crystal, symmetry, expt., functional, remark, top optical phonon [cm⁻¹]
anatase titania, -, "highest zone-centre phonon 639 cm⁻¹ (anatase, powder, Raman)", GGA-PBE, without LO-TO splitting, 602
MoWO5, I4mm, -, MACE-MPA-0 (machine-learned potential), without LO-TO splitting, 908